Q: What does PBEsol give for the (001) facet of aluminium (Al) (10.0 Å film)?
A: The work function φ is 4.32 eV.
In the lab, it shows a work function of 4.41 eV (fcc, (001) face).

Task: estimate the r2SCAN result for Sr substituting for Y (next to 12 Y) in CaY3 (P-6m2) (1 in 27).
Answer: a-axis length 3.701 Å, lattice constant c 12.04 Å, mean distance between the dopant and its 12 nearest neighbours 3.715 Å and ΔV_atom/V_atom 0.853 %

Task: estimate the r2SCAN result for the neutral V_Zn defect in Hf5Ru4Zn (P4/mmm) (40-atom cell, from the pure elements).
Answer: formation energy 1.70 eV

Q: What does PBEsol give for the neutral V_C defect in Nb2CuC (P6_3/mmc) (32-atom cell, from the pure elements)?
A: The formation energy is 2.46 eV.

Task: estimate the HSE06 result for a neutral In-on-Bi antisite in InBiO4 (P2/c) (24-atom cell, from the pure elements).
Answer: formation energy 1.33 eV

Q: What does r2SCAN+D3(BJ) give for a sheet of GaCl (C2/m) (2 layers)?
A: The computed lowest direct bandgap is 0.985 eV.

Q: What does PBEsol give for the (110) facet of CsCl-type SmTl (5.5 Å film)?
A: The N(E) within ~0.2 eV of E_F is 5.660 states/eV per atom, the spin polarisation near the Fermi level is 89.26 % and the maximum local spin moment is 5.828 μB.

Task: estimate the HSE06 result for rhombohedral lanthanum orthoferrite (remark: doubtful: it includes the strain energy of another functional's geometry).
Answer: ΔH_f -2.72 eV atom⁻¹
Measurements on LaFeO3 (Pnma) find a formation enthalpy of -1374 kJ/mol, or -2.848 eV/atom (298 K).

Q: What does SevenNet-0 (machine-learned potential) give for SrO3 (Aea2) (remark: doubtful: it relaxed to a cell whose proportions differ from the given one's by over 8%)?
A: The compression modulus is 61 GPa.

Task: estimate the N12 result for a neutral Ga vacancy in Ca2AuGa (Fm-3m) (32-atom cell).
Answer: N(E) within ~0.4 eV of E_F 0.609 states/eV per atom

Q: What does rev-vdW-DF2 give for YRh2Pt (C2/m)?
A: The N(E) within ~0.4 eV of E_F is 0.701 states/eV per atom.

Q: What does r2SCAN give for the neutral Ni_Pt defect (next to 2 Co, 10 Fe and 2 Ni) in Fe11Co2Pt2Ni (Pmm2) (32-atom cell, from the pure elements)?
A: The formation energy is 0.59 eV.